Calculated properties

Within HSE06, CsI₄Li₂Rb in Imm2 (+1% biaxial strain in the (100) plane) is found to have a computed VBM–CBM gap of 4.6 eV.
When unstrained O2Si (P42/mnm) is measured, the optical gap is 8.75 eV (single crystal, 290 K, optical absorption threshold). Within r2SCAN, O₂Si in Ibam (-1.2% uniaxial strain along [100]) is found to have a computed minimum direct band gap of 6.656 eV.
Within r2SCAN, GaN₂Sc in R3̄m (+1.6% uniaxial strain along [11-20]) is found to have a strain energy of 2.267 meV/atom and a uniaxial normal stress (compression negative) of 4.404 GPa.
Within HSE06, Ga₃S₃Sb in Cm is found to have a computed minimum direct band gap of 0.865 eV.
Within r²SCAN+D3(BJ), rhombohedral Se in R-3 (at 8 GPa) is found to have a lowest zone-center optical phonon frequency (negative if imaginary) of 104.7 cm⁻¹.
In₃Ta in I4/mmm was studied in PBEsol, where its average DOS within approximately ±0.2 eV of the Fermi level equals 0.326 states/eV per atom, its mean magnitude of the group velocity on the Fermi surface equals 3.416 10⁵ m/s, its Hill shear modulus equals 52.20 GPa, its E_Hill equals 134.5 GPa, its stiffness matrix element C11 equals 161.4 GPa and its stiffness matrix element C12 equals 100.8 GPa.
InSb₂Zr in Amm2 was studied in PBEsol (remark: without LO-TO splitting), where its ω_max(Γ) equals 190 cm⁻¹.
Within HSE06, HfPb₂ in Cmcm is found to have a K0 of 80 GPa.
Within r2SCAN, CuLaO₃ in R3̄c (-1.2% uniaxial strain along [0001]) is found to have an electron-phonon resistivity at 300 K of 28 uOhm cm.
AgCsI₂ in P4/nmm was studied in r2SCAN, where its formation enthalpy equals -1.2 eV/atom.
Experiment gives OZn (P63mc) a highest zone-centre phonon of 552 cm⁻¹ (the silent B1 mode, at 10 K, by inelastic neutron scattering, on a single crystal). Within PBEsol+U, OZn (remark: without LO-TO splitting) is found to have an ω_max(Γ) of 556 cm⁻¹.
AlAs₂B₂P in Imm2 (+1.2% uniaxial strain along [010]) was studied in PET-OMat-S (machine-learned potential), where its lowest zone-center optical phonon frequency (negative if imaginary) equals 162.3 cm⁻¹, its Tr(κL)/3 at 300 K equals 96.17 W/m·K and its average κL at 300 K (isotopically pure) equals 97.19 W/m·K.
Ni₈Sn in I4/mmm (+3% biaxial strain in the (001) plane, other dimensions held) was studied in r2SCAN, where its lowest zone-center optical phonon frequency (negative if imaginary) equals 114.2 cm⁻¹.
Within MACE-MPA-0 (machine-learned potential), Co₃Ga₃Mn₃Nb₂Ta in Imm2 is found to have an average volume per atom of 13 Å3/atom.
Within PET-OMat-S (machine-learned potential), C₂SiTi₂W in P6₃/mmc is found to have a formation enthalpy of -0.6 eV/atom.
Within GW (G0W0 from HSE06), F₆KRu in P312 is found to have a computed VBM–CBM gap of 6.8 eV.